DFT results

When CoAlF6 (R-3) is calculated with HSE, the largest local magnetic moment (spin contribution) is 3.356 μB.
We ran optB86b-vdW on F$_4$GeNi (C2/c) (at 3 GPa) and found that its largest local magnetic moment (spin contribution) is 1.658 μB.
When LaMn2SiN (Cmcm) is calculated with HSE, the largest local magnetic moment (spin contribution) is 3.913 μB.
When FeO$_6$PbTe (P$\bar{3}$1c) is calculated with r²SCAN, the largest local magnetic moment (spin contribution) is 1.789 μB and the configurational energy (P312 ordering taken as zero) is -0.875 meV/atom.
When C$_8$Cr$_3$Hf$_2$Ta$_3$ (P2/m) (+1.5% uniaxial strain along [001]) is calculated with GGA-PBEsol, the largest local magnetic moment (spin contribution) is 1.652 μB and the tension-positive uniaxial stress is 6.496 GPa.
We ran r²SCAN on Sr3LaRuZnO8 (Amm2) (+0.8% biaxial strain in the (100) plane) and found that its largest local magnetic moment (spin contribution) is 2.013 μB, its strain energy E$_s$ is 1.048 meV/atom and its mean biaxial stress (tension positive) is 1.675 GPa.
When trirutile O$_6$Ta$_2$V (+2% biaxial strain in the (001) plane) is calculated with GGA-PBEsol (remark: not the ground state), the largest local magnetic moment (spin contribution) is 2.146 μB, the strain energy E$_s$ is 9.653 meV/atom and the mean biaxial stress (tension positive) is 7.031 GPa.
We ran HSE on BaAl2V2O8 (P-3) (on the lattice of BaAl2Zr2O8) and found that its largest local magnetic moment (spin contribution) is 0.950 μB.
In experiments on unstrained VAu4 (I4/m), the ordered moment is 1 μB (for V, pulsed-field magnetization). When VAu4 (C2/m) (+3.6% shear strain between [010] and [100]) is calculated with HSE (remark: doubtful: the result may have an error that comes from the set-up or the analysis), the largest local magnetic moment (spin contribution) is 2.552 μB.
When AlCoNiTi (F$\bar{4}$3m) is calculated with r²SCAN (remark: doubtful), the largest local magnetic moment (spin contribution) is 1.408 μB.
As measured, MnO (Fm-3m) at ambient pressure has an ordered moment of 4.58 μB (for Mn). We ran B1WC on MnO (Cm) (at 8 GPa) and found that its largest local magnetic moment (spin contribution) is 4.322 μB.
In the lab, CrLiS2 (P-3m1) at ambient pressure shows an ordered moment of 2.26 μB (powder, for Cr, neutron diffraction). When CrLiS$_2$ (C2/m) (at 3 GPa) is calculated with HSEsol, the largest local magnetic moment (spin contribution) is 2.948 μB.
We ran LDA (VWN) on NiTa$_3$ (Pm$\bar{3}$n) (on the lattice of Ta3Ru) and found that its largest local magnetic moment (spin contribution) is 0.000 μB.
When NiO$_6$VY$_2$ (R$\bar{3}$) is calculated with HSE, the largest local magnetic moment (spin contribution) is 1.690 μB.
When Ag$_2$CoSiTe$_4$ (I$\bar{4}$2m) (+2.4% biaxial strain in the (001) plane) is calculated with r²SCAN, the largest local magnetic moment (spin contribution) is 2.335 μB, the strain energy E$_s$ is 5.068 meV/atom and the mean biaxial stress (tension positive) is 1.182 GPa.
We ran GGA-PBEsol on Ca2YRuO6 (C2/m) (remark: not the ground state) and found that its largest local magnetic moment (spin contribution) is 1.950 μB.
We ran HSE on GdHgAsO (P4/nmm) and found that its largest local magnetic moment (spin contribution) is 6.851 μB.
We ran mTASK on AlFeNa$_2$O$_4$ (P2/m) and found that its largest local magnetic moment (spin contribution) is 4.271 μB.
We ran HSE on F$_6$PbRh (R$\bar{3}$m) and found that its largest local magnetic moment (spin contribution) is 0.750 μB.
We ran r²SCAN on CaInNiO$_4$ (P2$_1$2$_1$2$_1$) and found that its largest local magnetic moment (spin contribution) is 1.900 μB.
We ran r²SCAN on Ag$_2$FeS$_4$Sn (Fmm2) (+2% biaxial strain in the (001) plane, other dimensions held) and found that its largest local magnetic moment (spin contribution) is 3.344 μB.
When La2NiO4 (P42/ncm) is measured, the ordered moment is 1.7 μB (for Ni, roughly). When La$_2$NiO$_4$ (I4/mmm) is calculated with PBEsol+SOC, the largest local magnetic moment (spin contribution) is 1.191 μB and the largest magnitude of the atomic orbital moment μ$_L$ is 0.079 μB.
We ran rMS-RPBEl on Br$_{12}$OsS$_2$ (C2/m) and found that its largest local magnetic moment (spin contribution) is 1.421 μB.
When CrO$_6$PbSnSr (F$\bar{4}$3m) is calculated with HSEsol, the largest local magnetic moment (spin contribution) is 2.328 μB.